argutite (GeO₂) / GGA-PBEsol / cell volume per atom 9.5 Å3/atom; vs experiment: volume 9.22 Å³/atom (diffraction)
tetragonal Ca₂TiMnO₆ (P4/mmm), at 12 GPa / LDA (remark: not the ground state; doubtful) / density of states N(E) averaged over approximately EF ± 0.2 eV 0.103 states/eV per atom / spin polarisation of the electronic states near the Fermi level 74.70 %
hexagonal Mn₃Ni₃AsP₂ (P-6), biaxial ε∥ = -1.2%, (0001) plane / rev-vdW-DF2 / total magnetic moment per atom 0.74 μB/atom
monoclinic Ti₃IrSi₄ (Pm), -2.25% uniaxial strain parallel to [100] / r²SCAN / longest Si bond length in the first coordination shell 2.699 Å / average transverse strain 0.748 %